orthorhombic Ba₅Ag₄Ge₄ (space group Immm, No. 71), (001) face
functional: GGA-PBE
γ_surf: 0.23 J m-2

orthorhombic ErNiIn₂ (space group Cmcm, No. 63)
functional: r²SCAN
cell volume per atom: 20.2 Å3/atom

4H polytype of SiC containing 10^18.8 Al dopant atoms/cm³ after growth at 1950 °C in a 10^−1 bar hydrogen ambient with anion share 1
functional: HSE06 defect energies in mass action
remark: hydrogen from H2 or its compound with the anion, whichever gives it the lower chemical potential; in holes, at the solubility limit
log₁₀ of the upper limit on doping in cm⁻³: 18.94

orthorhombic TiP₂ (space group Pnma, No. 62), (011) face
functional: r²SCAN
γ_surf: 1.20 J m-2

CH3 on Si(111) at +0.5% strain
functional: our DFT code (r²SCAN)
ionisation potential: 3.85 eV

cubic ScNi₂ (space group Fd3̄m, No. 227)
functional: r²SCAN
E_form: -0.49 eV per atom
lab value: formation enthalpy -129 kJ/mol, or -0.446 eV per atom (give or take 0.024, by direct synthesis calorimetry)

orthorhombic Sc₂Au (space group Pnma, No. 62)
functional: r²SCAN
net magnetization: 0.00 μ_B/atom

C15b ZrNi₅
functional: r²SCAN
net magnetization: 0.26 μ_B/atom

rhombohedral Cu₂HfBr₆ (space group R3̄, No. 148)
functional: r²SCAN+D4
computed energy band gap: 1.85 eV

Rh/Ir(111) surface strained by +2% at 200 °C
functional: VASP (RPBE)
center of the d band: -1.72 eV
minimum site-exchange energy with the second layer: 0.01 eV
adsorption energy of CO: -1.60 eV
metal–CO stretching wavenumber at the top site: 482 1/cm
C–O stretch frequency of on-top CO: 2030 1/cm

Pt3In7 (space group Im-3m), (110) surface
functional: GGA-PBE
γ_surf: 0.80 J m-2

hexagonal YIrSn (space group P6̄2m, No. 189), (112̄1) face
functional: learned potential, on a structure that it relaxed and DFT didn't
carbon adatom adsorption energy Ead predicted by an ML potential on its own relaxed structure: 2.08 eV